CoNi₃ (P-6m2), biaxially strained by +0.5% in the (0001) plane by PBEsol -> average volume per atom 10.4 Å³ per atom
CdI2-type SiS2 (P-3m1) by LDA -> average volume per atom 17.4 Å³ per atom [experiment: SiS2 (I-42d): volume = 21.34 Å³/atom (diffraction)]
Sc5HfAu4 (P4/mmm) by PET-OMat-S (machine-learned potential) -> average volume per atom 20.4 Å³ per atom
La2V2C3 (C2/m) by PET-OMat-S (machine-learned potential) -> average volume per atom 16.2 Å³ per atom
ZnCN2 (P63/mmc) by LDA -> average volume per atom 10.1 Å³ per atom [experiment: ZnCN2 (I-42d): volume = 13.16 Å³/atom (293 K, diffraction)]
Y₅SbBi₄ (I4/m) by MACE-MPA-0 (machine-learned potential) -> average volume per atom 31.6 Å³ per atom
orthoenstatite-type MgGeO₃ by CAM-B3LYP -> average volume per atom 11.3 Å³ per atom [experiment: MgGeO3 (C2/c): volume = 10.88 Å³/atom (293 K, diffraction)]
Al₂TeS₄ (C2/m) by rev-vdW-DF2 -> average volume per atom 23.1 Å³ per atom
Cd₂ZnSe₂Te (I-4m2) by Stillinger-Weber (force field) -> average volume per atom 27.8 Å³ per atom
ordered Hg₀.₇₅Zn₀.₂₅Te (Amm2) by r2SCAN -> average volume per atom 33.8 Å³ per atom
CoGa₂O₆ (Pnnm), ferromagnetically ordered by PBEsol -> average volume per atom 10.1 Å³ per atom
Pd₄Cu₃Sn₂ (C2/m), biaxially strained by -2% in the (100) plane by SevenNet-l3i5 (machine-learned potential) -> average volume per atom 15.2 Å³ per atom
CaO by LDA -> average volume per atom 13.1 Å³ per atom [experiment: volume = 13.91 Å³/atom (diffraction)]
cassiterite (SnO₂), uniaxial strain ε = +1.6% along [110] by rVV10 -> average volume per atom 12.9 Å³ per atom [experiment: unstrained SnO2 (P42/mnm): volume = 11.91 Å³/atom (diffraction)]
KIrSe2 (P-3m1) by r2SCAN -> average volume per atom 23.2 Å³ per atom
AlMo (R-3m) by r2SCAN -> average volume per atom 15.5 Å³ per atom
Ni₅Sn (Cmmm) by PBEsol -> average volume per atom 11.7 Å³ per atom
Ru₄IrCo (P3m1), uniaxial strain ε = -1.6% along [11-20] by PBEsol -> average volume per atom 12.9 Å³ per atom
PbLaFeSnO₆ (Pc) by r²SCAN+rVV10 (remark: not the ground state) -> average volume per atom 12.8 Å³ per atom
Ti₅Al₂CN₂ (R-3m) by PBEsol -> average volume per atom 12.4 Å³ per atom
TiWGe (P4/nmm) by PBEsol -> average volume per atom 15.9 Å³ per atom
Zr₆CuP₂ (P-62m) by PBEsol -> average volume per atom 18.3 Å³ per atom
B13O2 (R-3m) by r2SCAN -> average volume per atom 7.4 Å³ per atom
CdLaAu2Zn2 (P-3m1), +2.25% uniaxial strain along [11-20] by r2SCAN -> average volume per atom 20.9 Å³ per atom
Pb₂FeNbO₆ (Fm-3m), uniaxial strain ε = +0.8% along [110] by PBEsol (remark: not the ground state) -> average volume per atom 12.6 Å³ per atom
CoNi (Pmma) by r2SCAN -> average volume per atom 10.6 Å³ per atom
MgZn₃Hg₂S₂Se₄ (Cm) by r2SCAN -> average volume per atom 24.3 Å³ per atom
VAu4 (C2/m), -2.4% biaxial strain in the (001) plane by r2SCAN -> average volume per atom 16.8 Å³ per atom
Hf₃ZrIn₂C₂ (P3m1) by r2SCAN -> average volume per atom 17.7 Å³ per atom
CuGaSnSe₄ (I-4), biaxially strained by -2% in the (001) plane by HSE06 -> average volume per atom 24.8 Å³ per atom
Hf₂FePdP₂ (P-4m2) by TPSS -> average volume per atom 16.5 Å³ per atom
V₆CrGe (Pm-3), at a pressure of 6 GPa by PBEsol -> average volume per atom 12.4 Å³ per atom